First-principles data

PBE gives LuY2Ni2 intermetallic in Pnnm, #58 a lattice parameter a of 9.382 Å, a lattice constant b of 12.67 Å and a lattice constant c of 3.705 Å.
PBE gives HfVMn intermetallic in Imma, #74 (under uniaxial strain of -2% in the [001] direction) a lattice parameter a of 5.067 Å, a lattice constant b of 5.178 Å, a lattice constant c of 6.914 Å, a ρ of 10.41 g/cm^3, an average nearest-neighbour interatomic distance of 2.623 Å and a distance from hafnium to the closest atom in its first coordination shell of 2.861 Å.
rev-vdW-DF2 predicts that PdSeS in Pca21, #29 (under uniaxial strain of -1.5% in the [010] direction) has a lattice parameter a of 5.702 Å, a lattice constant b of 7.274 Å, a lattice constant c of 5.785 Å, a ρ of 6.020 g/cm^3, an average nearest-neighbour interatomic distance of 2.301 Å and a distance from palladium to the closest atom in its first coordination shell of 2.363 Å.
r2SCAN gives ZrTi2Nb2N5 (zirconium titanium niobium nitride) in R3m, #160 a lattice parameter a of 3.087 Å, a lattice constant c of 38.22 Å, a ρ of 6.992 g/cm^3 and an average nearest-neighbour interatomic distance of 2.175 Å.
PBEsol gives ordered ZnSn0.5Ge0.5O3 in R3, #146 a lattice parameter a of 5.161 Å, a lattice constant c of 13.58 Å, a ρ of 6.648 g/cm^3, an average nearest-neighbour interatomic distance of 1.944 Å, a distance from zinc to the closest atom in its first coordination shell of 1.979 Å and a longest Zn bond length in the first coordination shell of 1.998 Å.
PBEsol predicts that BaCrSb2 (barium chromium antimonide) in I4/mmm, #139 (at a pressure of 1.5 GPa) has a lattice parameter a of 4.279 Å, a lattice constant c of 24.36 Å, a ρ of 6.446 g/cm^3, an average nearest-neighbour interatomic distance of 2.959 Å, a distance from barium to the closest atom in its first coordination shell of 3.449 Å and a longest Ba bond length in the first coordination shell of 4.279 Å.
PBE predicts that Zr3Ta3Ga4 intermetallic in Amm2, #38 has a lattice parameter a of 3.541 Å, a lattice constant b of 10.11 Å, a lattice constant c of 10.19 Å, a ρ of 9.973 g/cm^3, an average nearest-neighbour interatomic distance of 2.645 Å and a distance from gallium to the closest atom in its first coordination shell of 2.487 Å.
LDA gives Ti2InN (titanium indium nitride) in P63/mmc, #194 (under uniaxial strain of +1.5% in the [0001] direction) a lattice parameter a of 3.013 Å, a lattice constant c of 13.94 Å, a ρ of 6.801 g/cm^3, an average nearest-neighbour interatomic distance of 2.283 Å, a distance from nitrogen to the closest atom in its first coordination shell of 2.062 Å and a longest N bond length in the first coordination shell of 2.062 Å. As measured, unstrained Ti2InN (P63/mmc) has a = 3.074, c = 13.975 Å (powder XRD). As measured, unstrained Ti2InN (hexagonal, P63/mmc) has a density of 6.54 g/cm³ (X-ray density).